First-principles data

Compound, Space group, System, measured, Functional, Remark, Result
Ga₂Al₂PAs₃, Cm, "neutral vacancy on the Al sublattice (VAl) (next to 2 As and 2 P), 32 atoms per supercell", -, DFT-PBEsol, -, calculated widest DOS gap near the Fermi level E_F 1.082 eV; calculated E_LUMO − E_HOMO 0.000 eV
Li2HgBr4, P-42m, -, -, mBEEF, -, calculated widest DOS gap near the Fermi level E_F 2.745 eV; calculated E_LUMO − E_HOMO 2.745 eV
Pb₂SSe, Cm, -, "PbS0.5Se0.5 (alloy, Fm-3m): band gap 0.33 eV (300 K)", mTASK, -, calculated widest DOS gap near the Fermi level E_F 1.578 eV; calculated E_LUMO − E_HOMO 1.578 eV
FeF₃ (iron trifluoride), I4₁/amd, "Mg-for-Fe substitution (MgFe), on 1 of 8 sublattice sites", -, DFT-HSE06, -, calculated widest DOS gap near the Fermi level E_F 2.179 eV; calculated E_LUMO − E_HOMO 0.041 eV; total magnetization of the cell 5.985 μB; largest local spin magnetic moment μ_spin 4.354 μB
AlAs (aluminium arsenide), -, "Bi-for-As substitution (BiAs), Bi doping level: 12.5%", undoped AlAs (F-43m): band gap 2.16 eV (approximate), revPBE0, -, calculated widest DOS gap near the Fermi level E_F 2.086 eV; calculated E_LUMO − E_HOMO 2.086 eV
grattarolaite (Fe3PO7), R3m, -, -, DFT (LDA), not the ground state, calculated widest DOS gap near the Fermi level E_F 0.296 eV; calculated E_LUMO − E_HOMO 0.296 eV
β-Ga2Se3, Cc, "P substituting for Ga (site 2 of 2), 1 in 12", "undoped Ga2Se3 (β, Cc): band gap 1.98 eV (300 K, indirect, optical absorption)", r²SCANh, -, calculated widest DOS gap near the Fermi level E_F 1.959 eV; calculated E_LUMO − E_HOMO 1.959 eV
Ca₂SnO₄ (dicalcium stannate), Pbam, "Au-for-Sn substitution (AuSn), on 1 of 4 sublattice sites", undoped Ca2SnO4 (Pbam): band gap 5.05 eV, MS-B86bl, doubtful, calculated widest DOS gap near the Fermi level E_F 0.621 eV
delafossite copper(I) gallium oxide, -, -, "band gap 2.55 eV (powder, optical absorption)", PBE0, -, calculated widest DOS gap near the Fermi level E_F 3.160 eV; calculated E_LUMO − E_HOMO 3.160 eV
MgPb₃Sn₂S₆, P3m1, "Ag-for-Pb substitution (AgPb) (site 1 of 3), on 1 of 9 sublattice sites", -, rev-vdW-DF2, -, calculated widest DOS gap near the Fermi level E_F 0.403 eV; calculated E_LUMO − E_HOMO 0.000 eV
chalcopyrite CdGeAs2, I-42d, "Cr substituting for Ge, 1 in 8", undoped CdGeAs2 (I-42d): band gap 0.53 eV, mBJ, -, calculated widest DOS gap near the Fermi level E_F 0.946 eV; calculated E_LUMO − E_HOMO 0.946 eV
rhombohedral bismuth(III) telluride, R3̄m, -, "band gap 0.13 eV (tetradymite-type, 300 K)", r²SCAN+D3(BJ), -, calculated widest DOS gap near the Fermi level E_F 0.756 eV; calculated E_LUMO − E_HOMO 0.756 eV
Cs2Ag2ZrS3Se, P1, "neutral O interstitial, 36-atom cell", -, DD-PBE0, -, calculated widest DOS gap near the Fermi level E_F 3.651 eV; calculated E_LUMO − E_HOMO 3.651 eV
K2CuBr3, Pnma, "I substituting for Br (site 1 of 3), 1 in 24", -, DFT-HSE06, -, calculated widest DOS gap near the Fermi level E_F 3.605 eV; calculated E_LUMO − E_HOMO 3.605 eV
LiAgSO₄, I4̄, "Hg-for-Ag substitution (HgAg), on 1 of 5 sublattice sites", -, DFT-r2SCAN, -, calculated widest DOS gap near the Fermi level E_F 2.135 eV; calculated E_LUMO − E_HOMO 0.655 eV
MgHOF, Pnma, "P-for-O substitution (PO), on 1 of 8 sublattice sites", -, DFT-HSE06, -, calculated widest DOS gap near the Fermi level E_F 1.789 eV; calculated E_LUMO − E_HOMO 1.789 eV; total magnetization of the cell 1 μB
K2CdPbO4, P2/m, "neutral H interstitial, 32-atom cell", -, DFT-HSE06, doubtful, calculated widest DOS gap near the Fermi level E_F 1.661 eV
Si₇C₂Ge₅, C2, "Sn-for-Si substitution (SnSi) (site 4 of 4), on 1 of 21 sublattice sites", -, r²SCANh, -, calculated widest DOS gap near the Fermi level E_F 1.112 eV; calculated E_LUMO − E_HOMO 1.112 eV
Fr₂AsOF₅, I4mm, -, -, r²SCAN+rVV10, -, calculated widest DOS gap near the Fermi level E_F 3.861 eV; calculated E_LUMO − E_HOMO 3.861 eV
ilmenite nickel titanium oxide, R3̄, "Sc-for-Ni substitution (ScNi), Sc doping level: 12.5%", -, DFT-HSE06, "not the ground state; doubtful: the run may have ended in a false, metastable or unconverged electronic or spin state", calculated widest DOS gap near the Fermi level E_F 3.621 eV; calculated E_LUMO − E_HOMO 0.000 eV
CsK₂Cu₃Sb₂, R3̄m, "neutral vacancy on the Cs sublattice (VCs), 32 atoms per supercell", -, DFT-HSE06, -, calculated widest DOS gap near the Fermi level E_F 1.191 eV; calculated E_LUMO − E_HOMO 0.000 eV
Al₂PAs, Pca2₁, -, -, DFT (LDA), -, calculated widest DOS gap near the Fermi level E_F 0.642 eV; calculated E_LUMO − E_HOMO 0.642 eV
Ga2TeS, -, "Zn substituting for Ga (next to 1 Ga, 1 S and 2 Te) in a sheet, 1 in 16", -, DFT-HSE06, -, calculated widest DOS gap near the Fermi level E_F 1.120 eV; calculated E_LUMO − E_HOMO 0.651 eV; total magnetization of the cell 1 μB; largest local spin magnetic moment μ_spin 0.117 μB
ScSb₃S₆, P2₁/m, -, -, rev-vdW-DF2, -, calculated widest DOS gap near the Fermi level E_F 0.679 eV; calculated E_LUMO − E_HOMO 0.679 eV
hexagonal zinc(II) selenide, -, -, "band gap 2.8 eV (wurtzite, 0 K, direct)", DFT-HSE06, -, calculated widest DOS gap near the Fermi level E_F 2.378 eV; calculated E_LUMO − E_HOMO 2.378 eV
CdHg₃Zn₄Te₈, Pmm2, "Al-for-Hg substitution (AlHg) (site 2 of 2), on 1 of 6 sublattice sites", -, r²SCAN+SOC, -, calculated widest DOS gap near the Fermi level E_F 0.470 eV; calculated E_LUMO − E_HOMO 0.000 eV
Mg₃V₂O₈ (magnesium orthovanadate), Cmce, -, "optical gap 3.85 eV (fundamental absorption boundary, optical absorption)", DD-RSH-CAM, -, calculated widest DOS gap near the Fermi level E_F 6.958 eV; calculated E_LUMO − E_HOMO 6.958 eV
Be₂Cd₂Zn₃S₇, Cm, "Al-for-Zn substitution (AlZn) (site 3 of 3), on 1 of 6 sublattice sites", -, DFT-r2SCAN, -, calculated widest DOS gap near the Fermi level E_F 2.414 eV; calculated E_LUMO − E_HOMO 0.000 eV
wurtzite-stannite MgCu₂SiS₄, -, "Ta-for-Cu substitution (TaCu), on 1 of 8 sublattice sites", "undoped MgCu2SiS4 (Pmn21): optical gap 3.2 eV (at an unstated temperature, by diffuse reflectance)", HSE12s, -, calculated widest DOS gap near the Fermi level E_F 1.720 eV; calculated E_LUMO − E_HOMO 0.586 eV; total magnetization of the cell 2 μB; largest local spin magnetic moment μ_spin 0.842 μB
Sn₃GeO₅, P2₁, -, -, DFT-HSE06, -, calculated widest DOS gap near the Fermi level E_F 2.394 eV; calculated E_LUMO − E_HOMO 2.394 eV
IrSF, R3m, "Se substituting for S, 1 in 16", -, DD-r²SCANH, -, calculated widest DOS gap near the Fermi level E_F 2.349 eV; calculated E_LUMO − E_HOMO 2.349 eV
In₂S₃ (indium sulphide), R3̄c, "Re-for-In substitution (ReIn), on 1 of 12 sublattice sites", undoped In2S3 (I41/amd): band gap 1.96 eV, r²SCAN+D3(BJ)-ATM, doubtful, calculated widest DOS gap near the Fermi level E_F 0.369 eV